Calculated properties

At the r²SCAN level, S2 Se1 Zn3 (space group Cm) shows an electron band mass of 0.18 m0. At the HSE06@PBE level, Al1 Ga2 Lu1 S6 (space group R3) shows a computed Eg^dir of 2.169 eV. According to PBEsol, C1 Hf1 N2 Zr2 (space group P-3m1) has a volumetric mass density of 9.252 g/cm^3, a mean nearest-neighbour distance of 2.259 angstrom, an a-axis lattice constant of 3.239 angstrom, a unit-cell parameter c of 7.919 angstrom and a ⟨d⟩ from the Zr site to its 6 NNs of 2.316 angstrom. At the HSE06@PBE level, 2H-WSe2 shows a computed band gap of 1.39 eV. As measured, it has a band gap of 1.2 eV (2H, bulk, indirect). At the Stillinger-Weber (force field) level, HgCdSe2 (space group P3m1) (+3% shear strain between [1-100] and [0001]) shows a lowest zone-center optical phonon frequency (negative if imaginary) of 58.58 cm-1. According to PBEsol, Ni1 V3 (space group Pm-3n) (on the lattice of V3Pt) has a D(E) averaged from about 0.2 eV below to about 0.2 eV above EF of 1.452 states/eV per atom and a largest local spin magnetic moment μ_spin of 0.000 μ_B. At the PBE+D3(BJ) level, Li1 O1 S1 Tl1 (space group P4/nmm) shows a volume of 15.8 Å3/atom. According to r2SCAN+D4, orthorhombic SiS2 (+2.4% biaxial strain in the (001) plane, other dimensions held) has a hole effective mass (harmonic mean over directions) of 1.766 m0, a strain-induced change in total energy of 1.822 meV atom⁻¹ and a ⟨σ∥⟩ (tension positive) of 0.442 GPa. At the SevenNet-0 (machine-learned potential) level, Ba1 O6 Ru2 Sr1 (space group P4/mmm) shows a shear modulus (VRH average) of 51.86 GPa, a Young's modulus (Voigt–Reuss–Hill average) of 138.7 GPa, an elastic stiffness c11 of 191.8 GPa, an elastic stiffness c12 of 118.5 GPa, an elastic stiffness c13 of 113.8 GPa and an elastic stiffness c33 of 199.3 GPa. According to PBE+D3(BJ), TaWMo2Se8 (space group P-6m2) (-2.4% biaxial strain in the (0001) plane, other dimensions held) has a mean nearest-neighbour distance of 2.531 angstrom, a d_min(Mo–first shell) of 2.518 angstrom and a longest Mo bond length in the first coordination shell of 2.519 angstrom. At the GW (G0W0@PBE) level, C2 Si1 Sn1 (space group P3m1) shows a computed band gap of 1.63 eV. According to PBE, Ge1 O4 Sn1 (space group P21/c) (+0.5% biaxial strain in the (001) plane) has a computed band gap of 0.69 eV. At the PBEsol level, Mg1 O4 S1 (space group Cmcm) (-2.25% uniaxial strain along [010], other dimensions held) shows an electron band mass of 0.50 m0. According to PBE, C2 Ta1 Zr1 (space group P4/mmm) (-0.8% biaxial strain in the (001) plane) has a volume of 11.9 Å3/atom. At the optB88-vdW level, CoCuNi (space group P3m1) (on the lattice of CoPdNi) shows a D(E) averaged from about 0.2 eV below to about 0.2 eV above EF of 1.222 states/eV per atom, a mean Fermi velocity ⟨vF⟩ of 2.664 10⁵ m/s, a spin polarization ratio near the Fermi energy of -71.65 % and a largest local spin magnetic moment μ_spin of 1.669 μ_B. At the PBEsol level, Br2 Fe1 Ni1 P2 (space group Pm) (-2.4% biaxial strain in the (001) plane) shows a longest P bond length in the first coordination shell of 2.219 angstrom and a relative change in the (001) interplanar spacing of 1.471 %. At the PBE+rVV10L level, Ga (space group Cmce) shows a volume of 19.8 Å3/atom. In experiments on Ga (Cmce), the volume is 19.47 Å³/atom (diffraction). At the PBEsol level, Mo1 N2 W1 (space group P3m1) (-0.5% biaxial strain in the (10-10) plane) shows a D(E) averaged from about 0.2 eV below to about 0.2 eV above EF of 0.335 states/eV per atom, a strain-induced change in total energy of 1.285 meV atom⁻¹ and a ⟨σ∥⟩ (tension positive) of -4.027 GPa. According to rVV10, Sn2SSe (space group Pmn21) (at 4 GPa) (remark: without LO-TO splitting) has a top zone-centre optical mode of 247 cm-1. According to SevenNet-l3i5 (machine-learned potential), MoNb2N3 (space group P-3m1) (remark: doubtful: it relaxed to a cell whose proportions differ from the given one's by over 8%) has a ΔHf of -0.61 eV/atom. At the rigid-ion Morse (force field) level, O3 Sr1 Ti1 (space group Amm2) shows an energy relative to the R3m phase of 0.00 meV atom⁻¹. According to rSCAN, w-AlN has a ΘD (elastic) of 969.9 K. When it is measured, the Debye temperature is 1150 K (wurtzite). According to PBE, Si1 Ti1 (space group Cmmm) has a D(E) averaged from about 0.2 eV below to about 0.2 eV above EF of 0.542 states/eV per atom and a mean Fermi velocity ⟨vF⟩ of 4.408 10⁵ m/s. According to LDA, full-Heusler TiNi2In (+0.75% biaxial strain in the (001) plane) has a volume of 13.5 Å3/atom.